Computed values

Calculations on SiC in P6₃/mmc with SCAN yield a cell volume per atom of 8.3 A^3/atom. Experimentally, SiC (R3m) has a volume of 10.33 Å³/atom (diffraction).